First-principles data

With PBEsol, we obtain for a free-standing 2D crystal of Sb$_2$SeTe$_2$ (under an in-plane biaxial strain of -3%) a lowest optical phonon at the zone centre (negative if imaginary) of 51.62 cm⁻¹. Calculations on Mn2ZrTiO6 [R3] (+2.4% biaxial strain in the (0001) plane) with RPBE (remark: not the ground state) yield a magnetic moment of 1.00 μB/atom. With PBE, we obtain for Pt$_4$SSe$_4$Te$_3$ [#156] ((0001) biaxial strain, ε = +1.5%) (remark: doubtful: the average over energy may be far from the value at the Fermi level itself, and can even change the other way) a density of states within about 0.4 eV of the Fermi level of 0.310 states/eV per atom. Calculations on wurtzite InSb with PBE yield a lowest optical phonon at the zone centre (negative if imaginary) of 24.84 cm⁻¹. With PBE, we obtain for CoPt$_3$AgCd$_3$ [#99] a density of 13.20 g/cm³, a mean distance to the nearest neighbour of 2.790 Å, a lattice constant a of 4.120 Å, a lattice constant c of 8.074 Å and a mean distance from the Pt site to its 12 nearest neighbours of 2.854 Å. With PBEsol, we obtain for InCo$_3$BiS$_2$ [#166] a volume of 15.6 Å³/atom. Calculations on rocksalt NaCl with LDA yield a mean electronic relative permittivity of 2.679, a long-wavelength refractive index (mean over directions) of 1.637 and a birefringence (extraordinary less ordinary index) of 0.000. Experimentally, it has an electronic permittivity of 2.25 (cubic) and a refractive index of 1.55 (at 690 nm). Calculations on ScAl2N3 [P63mc] (on the lattice of GaAl2N3) with HSE06 yield a computed band gap of 4.48 eV. Calculations on PbSn [#166] ((10-10) biaxial strain, ε = -3%) with LDA (remark: without LO-TO splitting) yield a highest zone-center phonon of 103 cm-1. With rev-vdW-DF2, we obtain for Ta$_2$Nb$_4$C$_3$ [#164] ([1-100] axis strained uniaxially by +0.75%) a volume of 14.1 Å³/atom. With optB88-vdW, we obtain for WMoGeSi$_3$ [#8] a formation energy of -0.08 eV/atom. With mBJ, we obtain for MoO$_3$ [#63] ([001] axis strained uniaxially by +2.4%) a computed band gap of 0.67 eV. In the lab, unstrained MoO3 (orthorhombic alpha-MoO3, Pnma) shows a band gap of 3.2 eV. Calculations on ScCu$_2$AlO$_4$ [#164] with SevenNet-l3i5+D3(BJ) (machine-learned potential) (remark: without LO-TO splitting) yield a highest zone-center phonon of 769 cm-1. With r2SCAN, we obtain for In$_2$TeS [#46] (at 1 gigapascals) a longest distance from Te to its first shell of neighbours of 2.816 Å and a change in volume of -3.764 %. Calculations on NaFeSn$_2$O$_6$ [#15] ((001) biaxial strain, ε = -1.6%) with PBEsol (remark: not the ground state) yield a hole mass (harmonic mean over directions) of 1.867 m_e, a largest spin moment on one atom of 3.976 μB, an energy relative to the unstrained cell of 2.273 meV/atom and a mean in-plane stress, positive in tension of -1.456 GPa. Calculations on EuRu6Ga3Ge [P-6m2] with PBE+U yield a volume of 16.3 Å³/atom.